Simulation summary

Task: estimate the r2SCAN result for Ni3NaO2F6 [P2_1/c].
Answer: net magnetization 0.58 μ_B/atom

Task: estimate the SevenNet-l3i5 (machine-learned potential) result for the vanadium tungsten nitride VWN2 [Pmm2] (+0.8% (001) biaxial strain).
Answer: ΔE vs. the undeformed cell 2.319 meV/atom and average in-plane stress (tensile positive) 4.769 GPa

Q: What does PBEsol give for cinnabar-type HgTe (pressurized to 0.5 GPa)?
A: The min. optical phonon freq. at Γ (imag. as negative) is 22.47 cm⁻¹.

Task: estimate the vdW-DF result for B2AlSb3 [Imm2].
Answer: CBM effective mass 0.32 m_e

Q: What does PBEsol give for AuCuSn2 [P3m1]?
A: The DOS within ~0.4 eV of EF is 0.352 states/eV per atom.

Task: estimate the revPBE result for rosiaite-type PbSb2O6.
Answer: computed energy gap 2.08 eV
Experimentally, it has a band gap of 3.54 eV (powder, UV-vis diffuse reflectance).

Q: What does PBEsol give for the Ti-W-Co compound TiWCo4 [F-43m]?
A: The DOS within ~0.2 eV of EF is 1.623 states/eV per atom, the spin polarisation near the Fermi level is -12.99 % and the largest atomic spin magnetic moment is 0.351 μ_B.

Q: What does PBEsol give for Al2PSb [R3m] (remark: without LO-TO splitting)?
A: The maximum zone-center phonon frequency (no LO-TO splitting) is 414 cm⁻¹.

Q: What does LAK give for delta-WN [P-6m2]?
A: The cell volume per atom is 10.5 Å^3/atom.
Experimentally, it has a volume of 10.23 Å³/atom (diffraction).

Q: What does WC give for NbRu [P4/mmm] (+1% uniaxial strain along [110], other dimensions held)?
A: The DOS within ~0.2 eV of EF is 1.171 states/eV per atom and the average Fermi velocity is 4.602 10⁵ m/s.

Task: estimate the r2SCAN result for the yttrium indium nitride YInN2 [P4/mmm].
Answer: E_form -0.91 eV atom⁻¹

Q: What does PBE+D3 give for the zinc selenide ZnSe?
A: The cell volume per atom is 22.7 Å^3/atom.
In experiments on it, the volume is 22.55 Å³/atom (diffraction).

Task: estimate the PBEsol result for HfWTi2O8 [Pmm2] (-1.5% biaxial strain in the (001) plane).
Answer: DOS within ~0.4 eV of EF 0.135 states/eV per atom, ΔE vs. the undeformed cell 4.289 meV/atom and average in-plane stress (tensile positive) -2.670 GPa

Q: What does PET-OMat-S (machine-learned potential) give for B2 CoFe [Pm-3m]?
A: The cell volume per atom is 11.5 Å^3/atom.
As measured, it has a volume of 11.66 Å³/atom (diffraction).

Q: What does PBEsol give for Zr2HfSiO8 [C2/m] (remark: doubtful)?
A: The CBM effective mass is 0.71 m_e.

Task: estimate the PBE result for the titanium cobalt germanide TiCoGe [P-62m].
Answer: net magnetization 0.08 μ_B/atom

Q: What does PBE give for Li2SrTa2O7 [I4/mmm] (-1.2% biaxial strain in the (001) plane)?
A: The lattice constant a is 3.926 angstrom, the cell length c is 18.77 angstrom, the theoretical density is 6.602 g/cm³, the average nearest-neighbor distance is 2.043 angstrom, the minimum first-shell distance around Li is 2.071 angstrom and the longest Li–X distance (X = first-shell neighbor) is 2.071 angstrom.
As measured, unstrained Li2SrTa2O7 (I4/mmm) has a = 3.95, c = 18.2 Å (diffraction).

Task: estimate the HSE06@PBE result for strontiofluorite (SrF2).
Answer: computed energy gap 8.83 eV

Task: estimate the SevenNet-0+D3(BJ) (machine-learned potential) result for the strontium titanium tin oxide Sr2TiSnO6 [C2/m].
Answer: cell volume per atom 12.7 Å^3/atom

Task: estimate the PET-OMat-S (machine-learned potential) result for In2Ga2PAs3 [R3m].
Answer: E_form -0.27 eV atom⁻¹

Q: What does PBE give for the Ti-Cu-Al compound TiCuAl2 [Imm2] (uniaxial strain ε = +3% along [010])?
A: The lattice constant a is 2.726 angstrom, the cell length b is 9.135 angstrom, the cell length c is 4.914 angstrom, the theoretical density is 4.489 g/cm³, the average nearest-neighbor distance is 2.668 angstrom and the minimum first-shell distance around Cu is 2.649 angstrom.

Q: What does rigid-ion Morse (force field) give for CoNiO2 [P2/m] (-1% biaxial strain in the (010) plane) (remark: doubtful)?
A: The ΔE vs. the undeformed cell is 2.111 meV/atom and the average in-plane stress (tensile positive) is -3.666 GPa.

Task: estimate the PBEsol result for matlockite (PbFCl) (uniaxial strain ε = -3% along [001]).
Answer: cell volume per atom 19.7 Å^3/atom
Experiment gives unstrained PbFCl (P4/nmm) a volume of 20.31 Å³/atom (diffraction).

Q: What does PET-OMat-S (machine-learned potential) give for ordered SnSe0.25Te0.75 [P4/mmm] (-3% (001) biaxial strain)?
A: The min. optical phonon freq. at Γ (imag. as negative) is -35.53 cm⁻¹.

Q: What does GW (G₀W₀@PBE) give for the lead tin oxide PbSnO3 [P4mm]?
A: The computed energy gap is 2.49 eV.
In the lab, PbSnO3 (Fd-3m) shows a band gap of 2.8 eV (powder, UV-vis diffuse reflectance).

Task: estimate the PBE result for ordered In0.5Al0.5N [P3m1] (under uniaxial strain of +1.5% in the [0001] direction, other dimensions fixed).
Answer: computed energy gap 0.46 eV
When In0.5Al0.5N (alloy, wurtzite, P63mc) is measured, the optical gap is 2.56 eV (film, sputtered on sapphire, degenerate n-type 10^20-10^21 cm-3, Burstein-Moss shifted).

Task: estimate the PBE result for the lithium aluminum oxide LiAlO2 [R3m] (pressurized to 4.5 GPa).
Answer: lattice constant a 2.817 angstrom, cell length c 15.31 angstrom, theoretical density 3.122 g/cm³, average nearest-neighbor distance 1.873 angstrom and first-shell ⟨d⟩ at the Li site 1.819 angstrom
Experiment gives LiAlO2 (γ, P41212) at ambient pressure a density of 2.55 g/cm³.

Q: What does PBEsol give for ordered Sn0.625Ge0.375 [P-43m] (-1.2% (001) biaxial strain)?
A: The cell volume per atom is 29.7 Å^3/atom.

Q: What does LDA give for fcc Ca [Fm-3m] (at 1 GPa)?
A: The cell volume per atom is 36.0 Å^3/atom.
As measured, Ca (Fm-3m) at ambient pressure has a volume of 43.63 Å³/atom (299 K, diffraction).

Task: estimate the LDA result for Co2Si [P63/mmc] (on the lattice of Pd2Si).
Answer: computed energy gap 0.00 eV
When unstrained Co2Si (Pnma) is measured, the band gap is 0 eV (metallic, no gap).

Task: estimate the PBE+D3(BJ) result for Sb2Te3 [Pnma] (biaxially strained by +3% in the (100) plane, cell otherwise fixed).
Answer: average nearest-neighbor distance 2.905 angstrom, minimum first-shell distance around Te 2.844 angstrom and longest Te–X distance (X = first-shell neighbor) 3.393 angstrom

Task: estimate the SevenNet-0 (machine-learned potential) result for ordered PtSb0.5As0.5 [P-6m2].
Answer: E_form -0.35 eV atom⁻¹